Calculated properties

SrTl2Te2 (P4/nmm, No. 129) by optB86b-vdW => average volume per atom 35 Å^3/atom
NaNbTe2 (P63/mmc) by r2SCAN+rVV10 => calculated density 6.15 g/cm^3, energy relative to competing phases 4 meV atom⁻¹, cohesive energy per atom 3.99 eV atom⁻¹
Al3CaC2N (P6_3/mmc, No. 194) by r²SCAN => net spin moment 0.0 μB/atom
ZnTa2O6 (R3) by r²SCAN => average volume per atom 12 Å^3/atom [experimental value: ZnTa2O6 (Pbcn): volume 11.32 Å³/atom (diffraction)]
Ba8Hf3Ta4O24 (Cmmm), (110) surface by r²SCAN => specific surface energy 1.3 J/m^2
VTi3C3N (Pm-3m, No. 221) by r²SCAN => average volume per atom 10 Å^3/atom
Al40BiN39 (Cm, No. 8) by r²SCAN => shear elastic modulus 123 GPa, tensile modulus 305 GPa
SnCuCsS3 (P-4m2, No. 115) by a learned potential, on slabs that it relaxed and DFT didn't => Wulff-averaged surface energy from slabs optimized by a machine learning interatomic potential without DFT relaxation 0.26 J/m^2, Wulff area fraction of the main facet family from slabs relaxed with a machine-learning potential but not with DFT 59 %, flatness of the Wulff construction from slabs optimized with a machine-learned interatomic potential and not with DFT 3.25, elongation of the equilibrium crystal shape from slabs relaxed with a machine-learned potential rather than DFT 1, Wulff shape sphericity (MLIP-relaxed slabs, no DFT relaxation) 0.74
FeSi-type osmium monosilicide, ISPIN = 1 by r²SCAN => formation energy per atom -0.4 eV atom⁻¹ [experimental value: OsSi (P213): formation enthalpy -65.2 kJ/mol (298 K)]
GeSi2C3 (Cmc2_1, No. 36), H_i by r2SCAN+rVV10, against HSE06's band edges => position of the defect's donor level below E_CBM 1.52 eV, acceptor charge transition level referenced to the VBM 1.72 eV, ionization energy of the deepest defect level, measured from the nearer band edge 1.52 eV, E_f(H_i⁺, E_F = E_VBM) 1.45 eV
Mg4CuO5 (C2/m, No. 12), (30-1)-oriented surface by r2SCAN+U => specific surface energy 0.8 J/m^2
Re5WSc3 (R-3m, No. 166), (0001)-oriented surface by PBEsol => workfunction 3.0 eV